Task: estimate the HSE06 result for NaSbF$_4$ (No. 14).
Answer: theoretical smallest valence-to-conduction band separation at the same k-point 5.72 eV

Task: estimate the r²SCAN+U+rVV10 result for hexagonal perovskite BaNiO₃.
Answer: lowest hole effective mass in any crystal direction 2.78 m₀, effective hole mass m$_h$* along the direction of largest mass 4.45 m₀, abs(E$_v$↑ − E$_v$↓) 0.00 eV and energy separation to the next band at the valence band maximum 0.00 eV

Task: estimate the r2SCAN result for Ni$_2$Ir (No. 63).
Answer: ΔH$_f$ 0.03 eV per atom

Q: What does r2SCAN give for LaCoO$_3$ (No. 62)?
A: The ΔH$_f$ is -2.54 eV per atom.
Experimentally, LaCoO3 (R-3c) has a formation enthalpy of -1232 kJ/mol, or -2.554 eV/atom (powder, 298.15 K, acid solution calorimetry).

Q: What does r²SCAN, against HSE06's band edges give for substitutional nickel on the silver site (Ni$_\text{Ag}$) in Ag$_2$CdSiTeS$_3$ (No. 8)?
A: The donor ionization energy ΔE$_D$ from the conduction band edge is 0.97 eV and the deepest defect transition level, from the nearer of the VBM and CBM is 0.53 eV.

Task: estimate the r2SCAN result for Li$_8$Cd(001) surface (No. 139).
Answer: workfunction 3.06 eV

Task: estimate the r2SCAN result for Sr$_2$Zn$_3$O$_5$ (No. 71).
Answer: K$_0$ 124 GPa

Task: estimate the r2SCAN result for La$_2$MgGeO$_6$(112) surface (No. 14).
Answer: surface energy γ 1.26 J/m^2

Task: estimate the r2SCAN result for Ti$_2$NbSi (No. 63).
Answer: net magnetic moment μ 0.00 Bohr magnetons per atom

Task: estimate the the study of a defect in HSE06 (with r²SCAN's lattice and size correction) result for substitutional niobium on the molybdenum site (Nb$_\text{Mo}$) in Cu$_4$Mo$_5$O$_{17}$ (No. 2).
Answer: E$_C$ − E$_D$ (HSE06) 1.22 eV, acceptor transition level of the defect above the valence band maximum (HSE06) 0.90 eV and deepest defect level from the nearest band edge (HSE06) 0.90 eV

Task: estimate the HSE06 result for LiGeTaO5 (C2/c).
Answer: theoretical smallest valence-to-conduction band separation at the same k-point 5.50 eV and theoretical energy gap including spin-orbit interaction 5.45 eV

Q: What does r²SCAN+U give for Ba24Mn7NbO40 (I-4m2) (remark: the magnetic order is undecided)?
A: The maximum on-site magnetic moment is 2.80 μ_B, the net magnetization is 0.04 T, the modulus of the electron spin polarization P(E$_F$) is 100 % and the E(lowest non-FM order) − E(FM) is -2 meV per magnetic atom.

Q: What does r²SCAN+rVV10 give for BiSnSe$_2$Br(201) surface (No. 12)?
A: The surface energy γ is 0.23 J/m^2.

Task: estimate the DD-r²SCANH with spin-orbit coupling result for GaAl4Sb5 (Imm2).
Answer: lowest direct band-to-band transition energy minus band gap in DD-r2SCANH 0.29 eV

Task: estimate the r2SCAN result for KPd$_5$Sb$_3$ (No. 63).
Answer: K$_0$ 87 GPa

Q: What does HSEsol give for BaW2O6 (Cmcm)?
A: The ΔH$_f$ is -2.43 eV per atom.